DFT results

Within PBE+D3(BJ), tetragonal ordered CsCl0.5Br0.5 [P4/mmm, no. 123] (+2.4% biaxial strain in the (001) plane) is found to have a lowest zone-center optical phonon frequency (negative if imaginary) of 31.99 cm-1.

Within MEAM (force field), trigonal Ni2Pd [P-3m1, no. 164] (+1% uniaxial strain along [0001]) is found to have an atomic volume of 12.5 Å^3/atom.

Within DFT (PBEsol), tetragonal AsNb [I41md, no. 109] (+3% biaxial strain in the (100) plane) is found to have an atomic volume of 17.7 Å^3/atom. In experiments on unstrained AsNb (I41md), the volume is 17.39 Å³/atom (diffraction).

Ge2Cd2SeTe3 [Pmmm] was studied in DFT (r2SCAN), where its atomic volume equals 26.3 Å^3/atom.

hexagonal B2InN3 [P63/mcm, no. 193] was studied in DFT-LDA, where its electron band mass equals 0.33 mₑ.

tetragonal ordered Zn0.5Cd0.5S [P4/mmm, no. 123] was studied in PET-MAD-S 1.6 (machine-learned potential), where its heat of formation equals -0.67 eV/atom.

orthorhombic Ge2SiSn3 [Imm2, no. 44] (+1% biaxial strain in the (001) plane) was studied in DFT (PBE), where its calculated band gap equals 0.00 eV.

Within WC, orthorhombic Bi5In6Sb [Pmm2, no. 25] (remark: doubtful: it includes the strain energy of another functional's geometry) is found to have a heat of formation of -0.01 eV/atom.

orthorhombic ordered Hf0.5Zr0.5Si2 [F222, no. 22] was studied in DFT-LDA, where its density of electronic states g(E) within roughly 0.2 eV on either side of the Fermi level equals 0.328 states/eV per atom.

tetragonal ordered Zr0.6Hf0.4Se2 [I4/mmm, no. 139] (at 1.5 GPa) was studied in DFT (PBEsol), where its calculated band gap equals 0.00 eV.

Within PET-OMat-S+D3(BJ) (machine-learned potential), monoclinic Bi2Ir [P21/c, no. 14] is found to have an atomic volume of 24.8 Å^3/atom.

Within DFT (r2SCAN), monoclinic O6Si2Ti [C2, no. 5] is found to have a calculated smallest valence-to-conduction band gap at the same k-point of 4.862 eV.